Computed values

[SCAN+rVV10] Ga2AlAs2Sb5 in R3m, rhombohedral: formation energy = 0.08 eV per atom
[vdW-DF3-opt2] YScAg2 in Fm-3m: formation energy = -0.33 eV per atom
[PET-OMat-S (machine-learned potential)] NiIn2SnBi in P3m1, trigonal: formation energy = 0.05 eV per atom
[GGA-PBEsol] ordered Sc0.2Al0.8N in I-4m2, tetragonal: formation energy = -1.45 eV per atom
[r²SCAN] Ti4Ga3Hg in I4/mmm, tetragonal: formation energy = -0.40 eV per atom
[GGA-PBEsol] LaSb2 in P21/c: formation energy = -0.90 eV per atom [observed: LaSb2 (Cmce): formation enthalpy = -276 kJ/mol (300 K, direct-reaction isoperibol calorimetry)]
[HSE] Ti3Zn2Cd in Cmmm, orthorhombic: formation energy = -0.16 eV per atom
[r²SCAN] PdCu5 in P-62m, hexagonal: formation energy = -0.04 eV per atom
[PET-OMat-S (machine-learned potential)] HfRuPdGa in I-4m2: formation energy = -0.65 eV per atom
[GGA-PBEsol] Ni8LiCu3 in P-3m1, trigonal: formation energy = 0.01 eV per atom
[HSE] ordered Mg0.5Zn0.5Sc in P4mm, tetragonal: formation energy = -0.14 eV per atom
[r²SCAN] lanthanum aluminate in Imma, orthorhombic: formation energy = -3.62 eV per atom [observed: La2Al2O6 (R-3c): formation enthalpy = -3588 kJ/mol (298 K)]
[HSE] Y2Zn6In in P-3m1, trigonal (remark: doubtful: it includes the strain energy of another functional's geometry): formation energy = -0.32 eV per atom
[PET-OMat-S (machine-learned potential)] TiNi6Si4 in P-6m2, hexagonal: formation energy = -0.60 eV per atom
[MACE-MPA-0 (machine-learned potential)] LaNi3Rh2 in Cmmm, orthorhombic: formation energy = -0.35 eV per atom
[r²SCAN] Ba2ZnGe in R3m, rhombohedral: formation energy = -0.46 eV per atom
[MS2] Zn2HfO4 in Cmmm, orthorhombic: formation energy = -2.34 eV per atom
[r2SCAN+SOC] ordered CaMgSn0.5Ge0.5 in Imma, orthorhombic: formation energy = -0.62 eV per atom
[r²SCAN] Sr3SnO4 in Amm2: formation energy = -2.57 eV per atom
[r²SCAN] AgCu4Sn in F-43m, cubic: formation energy = 0.05 eV per atom
[r²SCAN] ordered In0.25Ga0.75Sb in Pmm2, orthorhombic: formation energy = -0.23 eV per atom
[r²SCAN] ordered Ga0.5Al0.5N in R3m, rhombohedral: formation energy = -1.17 eV per atom
[PET-MAD-S 1.6 (machine-learned potential)] K4Ca2Cd2BiSb3 in Fmm2, orthorhombic: formation energy = -0.78 eV per atom
[MACE-MPA-0 (machine-learned potential)] ordered CuGa0.5Al0.5SSe in C2, monoclinic: formation energy = -0.63 eV per atom